Simulation summary

r²SCAN run on Ga6SbBi5 [Cm], under uniaxial strain of -4.5% in the [010] direction, other dimensions fixed finished: calculated E_g = 0.00 eV
r²SCAN+D4 run on β-gallium(III) nitride, under biaxial strain of +1.5% in the (001) plane finished: calculated E_g = 2.05 eV; vs experimental value: unstrained GaN (β, F-43m): band gap 3.23 eV (300 K, direct)
rev-vdW-DF2 run on Sn2GePb [P3m1], -1% uniaxial strain along [0001] finished: calculated E_g = 0.00 eV
PBE+D4 run on InBNSb [P3m1] finished: calculated E_g = 0.00 eV
HSE run on TlGaSSe [P3m1] finished: calculated E_g = 0.76 eV
PBEsol+D3 run on gallium aluminum indium antimonide (Ga3Al2InSb6) [Cm], +1.6% [100] uniaxial strain finished: calculated E_g = 0.00 eV
PBE0@PBE run on Zn4PTe2Br [Pmm2] finished: calculated E_g = 2.31 eV
HSE run on SnGe3Si2N8 [Pm], under +4.5% shear between [001] and [010] finished: calculated E_g = 3.68 eV
HSE run on ruthenium niobium oxide (RuNbO4) [I-4m2] finished: calculated E_g = 0.00 eV
BLYP run on KYCoO3 [Imm2] finished: calculated E_g = 0.00 eV
GW (G0W0@LDA) run on TiO2 [P42/mnm], on the lattice of SnO2 finished: calculated E_g = 2.52 eV; vs experimental value: unstrained TiO2 (rutile, P42/mnm): band gap 3.02 eV
mBJ run on GaAl2AsSb2 [Imm2] finished: calculated E_g = 1.15 eV
HSE03 run on BiGa2N3 [P3m1], on the lattice of InGa2N3 (remark: doubtful: the step to a band edge, which was taken from another method's bands, may not hold here) finished: calculated E_g = 0.25 eV
optB88-vdW run on rhodium platinum oxide (RhPtO4) [Pmmm], ε_biax = +2.4% in the (001) plane, all other strains zero finished: calculated E_g = 0.00 eV
HSEsol run on Mo2S3Se [P3m1], +3% uniaxial strain along [1-100] finished: calculated E_g = 1.07 eV; vs experimental value: Mo2S3Se (alloy, P63/mmc): optical gap 1.79 eV (1 layer, photoluminescence)
GLLB-SC run on ScAlN2 [P4/mmm], +2.4% biaxial strain in the (100) plane, other dimensions held finished: calculated E_g = 2.24 eV
SCAN run on Ni-Au-Sn compound Ni2AuSn [Fm-3m] finished: calculated E_g = 0.00 eV
HSE06@PBE run on LiInSeTe [I212121], +1.5% biaxial strain in the (001) plane, other dimensions held finished: calculated E_g = 2.08 eV
r²SCAN run on GeSi3 [P-4m2] finished: calculated E_g = 0.56 eV
PBEsol+D3(BJ) run on gold bismuth sulfide (AuBiS2) [P3m1], at the lattice parameters of AuBiSe2 finished: calculated E_g = 0.00 eV
LDA run on TiSnSSe3, sheet, +1% uniaxial strain along a shortest lattice vector finished: calculated E_g = 0.00 eV
GGA-PBEsol run on Al6PAs5 [Pm], under biaxial strain of -3% in the (001) plane finished: calculated E_g = 0.93 eV
GGA-PBE run on PbSnSTe [Pmmn] finished: calculated E_g = 0.00 eV
GW (G0W0@PBE) run on rhombohedral molybdenum(IV) sulfide, +0.8% [11-20] uniaxial strain finished: calculated E_g = 1.12 eV